DFT results

At the r2SCAN+rVV10 level, SnGe3Se3Te (Pm) shows a volume of 25.9 Å3/atom.
At the SevenNet-0 (machine-learned potential) level, RuCo2GeSi2 (Amm2) (+1% uniaxial strain along [001]) shows a volume of 12.0 Å3/atom.
According to DFT (r2SCAN), ScTiFe2C (P4/mmm) (remark: doubtful: a missing or small moment may come from starting with too little spin, or none) has a volume of 12.4 Å3/atom.
At the vdW-DF3-opt2 level, laitakarite (Bi4Se3) (R-3m) shows a volume of 30.5 Å3/atom. Experimentally, it has a volume of 30.08 Å³/atom (diffraction).
At the DFT (r2SCAN) level, Mg5PbSe4Te2 (P3m1) shows a volume of 30.6 Å3/atom.
According to LAK, HgTe (F-43m) (-3% biaxial strain in the (110) plane) has a volume of 36.7 Å3/atom. Experimentally, unstrained HgTe (F-43m) has a volume of 34.01 Å³/atom (diffraction).
At the DFT (PBEsol) level, vanadium aluminum carbide MAX phase (P6_3/mmc) (biaxially strained by +0.75% in the (10-10) plane) shows a volume of 11.8 Å3/atom.
At the hybrid DFT (HSE06) level, ordered Ge6.5Si0.5C (Cm) shows a volume of 19.6 Å3/atom.
According to DFT-LDA, CaSbTe2F (P4/nmm) has a volume of 25.7 Å3/atom.
At the DFT (r2SCAN) level, Li4CoY5 (P4/mmm) shows a volume of 24.6 Å3/atom.
At the N12 level, In4Al2NAs5 (P3m1) (-1% biaxial strain in the (0001) plane) shows a volume of 23.4 Å3/atom.
According to MACE-MPA-0+D3(BJ) (machine-learned potential), magnesium metagermanate (P2_1/m) (-3% [010] uniaxial strain) has a volume of 12.0 Å3/atom. As measured, unstrained MgGeO3 (C2/c) has a volume of 10.88 Å³/atom (293 K, diffraction).
According to DFT (PBEsol), UNiAs2 (P4/nmm) (remark: not the ground state) has a volume of 17.0 Å3/atom.
According to PET-OMAD-S+D3(BJ) (machine-learned potential), ordered AlP0.5As0.5 (P-4m2) has a volume of 21.1 Å3/atom.
At the DFT (r2SCAN) level, NbTaZnSb3 (I2_12_12_1) shows a volume of 20.2 Å3/atom.
According to DFT (r2SCAN), hexagonal-diamond germanium (P6_3/mmc) (biaxially strained by +3% in the (11-20) plane) has a volume of 24.0 Å3/atom. Measurements on unstrained Ge (Fd-3m) find a volume of 22.63 Å³/atom (diffraction).
According to DFT (r2SCAN), Cu3V (Fm-3m) has a volume of 11.9 Å3/atom.
At the rVV10 level, C22H14N2 (P2_1/c) (at 3 GPa) shows a volume of 8.1 Å3/atom. Experiment gives C22H14N2 (P21/c) at ambient pressure a volume of 9.59 Å³/atom (293 K, diffraction).
At the hybrid DFT (HSE06) level, lanthanum zirconate (C2/m) (biaxially strained by -3% in the (001) plane) shows a volume of 17.8 Å3/atom. Measurements on unstrained La2Zr2O7 (Fd-3m) find a volume of 14.26 Å³/atom (diffraction).
At the hybrid DFT (HSE06) level, cesium triiodide (R-3m) shows a volume of 76.1 Å3/atom. Experiment gives CsI3 (Pnma) a volume of 47.45 Å³/atom (diffraction).
At the DFT (r2SCAN) level, MgCd6S7 (R3m) (-0.75% biaxial strain in the (0001) plane) shows a volume of 24.8 Å3/atom.
At the DFT (PBEsol) level, rocksalt scandium monoselenide (biaxially strained by -3% in the (111) plane) shows a volume of 19.2 Å3/atom. In the lab, unstrained ScSe (Fm-3m) shows a volume of 20.09 Å³/atom (diffraction).
At the PET-OMat-S (machine-learned potential) level, Al2NiCo4Ru (R-3m) shows a volume of 11.9 Å3/atom.
According to r2SCAN+SOC, CsScS2 (P63/mmc) (at 0.5 GPa) has a volume of 25.6 Å3/atom.